Calculated properties

Al4P3Sb (Pmm2) was studied in HISS+SOC, where its computed band-gap energy equals 1.3 eV. Ag2AuTi (I4/mmm) was studied in HISS (remark: doubtful: it relaxed to a cell whose proportions differ from the given one's by over 8%), where its computed band-gap energy equals 0.0 eV. SnZrS4 (P2/m) was studied in r2SCAN+D3(BJ), where its computed band-gap energy equals 0.3 eV. AlRh2B2 (I4/mmm) was studied in WC, where its computed band-gap energy equals 0.0 eV. Sb2Sc2SeS3Te2 (Cm) was studied in AK13, where its computed band-gap energy equals 1.2 eV. Within WC, BaTeSe2 (P4mm) (+2% biaxial strain in the (001) plane) is found to have a computed band-gap energy of 0.0 eV. Within HSE06 hybrid DFT, Ba6SrCa2Zn3 (Cmm2) (+3% biaxial strain in the (001) plane) is found to have a computed band-gap energy of 0.0 eV. KRbTe (P4/nmm) was studied in HSE06 hybrid DFT, where its computed band-gap energy equals 2.6 eV. GaZnSrN (P4/nmm) was studied in r2SCAN meta-GGA, where its computed band-gap energy equals 0.0 eV. Within DFT (PBEsol), AlAgMg2S4 (I-42m) is found to have a computed band-gap energy of 2.3 eV. CdZnHgMgTe4 (Cm) (under biaxial strain of -1% in the (010) plane) was studied in PBEsol+D3(BJ), where its computed band-gap energy equals 0.6 eV. Hf2ZrN (C2) was studied in HSE12s, where its computed band-gap energy equals 0.0 eV. In the lab, unstrained AlPd2Zr (Heusler, Fm-3m) shows a band gap of 0 eV (a metal, no gap). Heusler AlPd2Zr (Fm-3m) (under biaxial strain of +1% in the (001) plane) was studied in r2SCAN meta-GGA, where its computed band-gap energy equals 0.0 eV. Within GW (G0W0@r2SCAN), Sn2Ag4SeS3Te2 (P1) is found to have a computed band-gap energy of 0.8 eV. Au2AgCsSe2 (C2/m) was studied in r2SCAN+D3(BJ)-ATM, where its computed band-gap energy equals 1.8 eV. In experiments on ReTaSi (Ima2), the band gap is 0 eV (a metal, no gap). ReTaSi (P-62m) was studied in HSE06 hybrid DFT, where its computed band-gap energy equals 0.0 eV.